Formula	Space group	System	Method	Remark	Cell volume per atom [A^3/atom]	measured
kotulskite (PdTe)	P6_3/mmc	-	DFT-LDA	-	20.4	volume 21.17 Å³/atom (diffraction)
In4GaP4Bi	R3m	-	SOGGA11	-	27.1	-
RuGaCl6	R-3	-	GGA-PBEsol	-	20.2	-
La4CoBiSb	Amm2	+3% uniaxial strain along [100]	HSE	-	30.7	-
Ti3Fe2Pt	P4/mmm	-	EAM (force field)	doubtful: it relaxed to a cell whose proportions differ from the given one's by over 8%	14.7	-
K2Au2ZrTe4	C2	-	PET-MAD-S 1.6 (machine-learned potential)	-	32.8	-
Na2Li2MoO4	C2/m	-	PET-OMat-S (machine-learned potential)	-	11.9	-
TaGeNi12Ga2	I4/mmm	-	MACE-MPA-0 (machine-learned potential)	-	11.7	-
ScMnPb	P4/nmm	-	r²SCAN	doubtful	21.9	-
PbAl2ZrO6	R32	-	SevenNet-l3i5+D3(BJ) (machine-learned potential)	-	10.5	-
PtNiSi2	Pm	-	GGA-PBEsol	-	13.4	-
Co3Pd5	P4/mmm	-	MACE-MPA-0 (machine-learned potential)	-	13.9	-
NbS2	P6_3/mmc	-	rev-vdW-DF2	-	18.8	-
Y2OsPt3Si4	P-4m2	+1.2% biaxial strain in the (001) plane	PET-OMat-S (machine-learned potential)	-	17.3	-
KNaTa2O6	Amm2	at 2.5 GPa	GGA-PBEsol	-	12.4	-
CS2	P4_2/mnm	-	rVV10	-	25.8	-
TaVIr10	Imm2	-	r²SCAN	-	14.4	-
Hg4MnSe4Te	I-4	-	HSE	-	29.8	-
α-SnS	Pnma	-0.8% biaxial strain in the (001) plane	GGA-PBEsol	doubtful: it relaxed to a cell whose proportions differ from the given one's by over 8%	23.4	unstrained SnS (Pnma): volume 24.31 Å³/atom (diffraction)
TiMoN2	R-3m	-	GGA-PBEsol	-	9.5	-
Zr5Al2Si3	R-3m	-	HSE	-	20.7	-
Ag2PdO2	Immm	+1% (010) biaxial strain	GGA-PBEsol	-	13.4	unstrained Ag2PdO2 (Immm): volume 13.56 Å³/atom (diffraction)
Y4CoCuS2	Amm2	-3% (001) biaxial strain	SevenNet-0 (machine-learned potential)	-	20.4	-
ScGe2SbTe5	P3m1	-2% (0001) biaxial strain	r2SCAN+rVV10	-	28.3	-
Cs2MgSi	Cmcm	-	r²SCAN	-	42.4	-
ordered RbO2I0.25Cl0.75	Imm2	-	PET-OMAD-S (machine-learned potential)	-	20.3	-
1T-NbTe2	-	-0.8% uniaxial deformation along [11-20]	rVV10	-	28.0	unstrained NbTe2 (C2/m): volume 26.20 Å³/atom (diffraction)
Cr2S3	R-3c	-	GGA-PBEsol	-	15.4	-
Hf4TiN4	I4/m	-	MACE-MPA-0 (machine-learned potential)	-	12.6	-
ordered Cd0.375Hg0.625S0.875Se0.125	P3m1	-	GGA-PBEsol	-	25.7	-
ordered Sc3As2Se0.5S0.5	C2	-	PET-MAD-S 1.6 (machine-learned potential)	-	20.0	-
Ge5Se6	R-3m	-	r2SCAN+rVV10	-	22.3	-